{"compound": "rhombohedral Ni-Cu-Al compound Ni2CuAl4", "space_group": "R-3m, No. 166", "system": "(11-20) surface, 10.1 Å slab", "method": "HISS", "computed bandgap energy [eV]": 0.00}
{"compound": "2H delafossite AgAlO2", "system": "Sb incorporated on the Al sublattice, on 1 of 8 sublattice sites", "method": "PBEsol+D3", "computed maximum bandgap in the neighbourhood of the Fermi energy [eV]": 0.280, "computed ε(lowest unoccupied) − ε(highest occupied) [eV]": 0.000, "experiment": "AgAlO2 (Pna21): optical gap 2.8 eV (give or take 0.1, at an unstated temperature, by diffuse reflectance, on a powder)"}
{"compound": "monoclinic strontium bismuth oxide (SrBiO3)", "space_group": "C2/m, No. 12", "method": "HSE06", "D_calc [g/cm³]": 7.365, "avg. NN distance r_NN [angstrom]": 2.205, "a-axis length [angstrom]": 10.35, "b-axis length [angstrom]": 6.044, "unit cell dimension c [angstrom]": 6.042, "β (conventional cell) [°]": 124.7}
{"compound": "Rb2KVOF5", "space_group": "I4mm", "method": "WC", "highest spin moment of any atom [Bohr magnetons]": 0.700}
{"compound": "tetragonal lanthanum iron cobalt boride (LaFeCoB2)", "space_group": "I-4m2, No. 119", "method": "HSE06", "remark": "doubtful: it includes the strain energy of another functional's geometry", "formation energy from the elements [eV per atom]": -0.09}
{"compound": "tetragonal cesium lithium cadmium telluride (CsLiCdTe2)", "space_group": "I-4m2, No. 119", "system": "Rb incorporated on the Cs sublattice, on 1 of 9 sublattice sites", "method": "SevenNet-l3i5 (machine-learned potential)", "energy of substitution [eV]": 0.11}
{"compound": "YRu4P12", "space_group": "Im-3", "method": "r2SCAN", "a-axis length [angstrom]": 8.052, "experiment": "a = 8.03 Å"}
{"compound": "tetragonal Nb-Zn-Ga compound NbZnGa", "space_group": "P4/nmm, No. 129", "system": "(100) surface, 9.2 Å slab", "method": "rMS-RPBEl", "work function Φ [eV]": 4.20}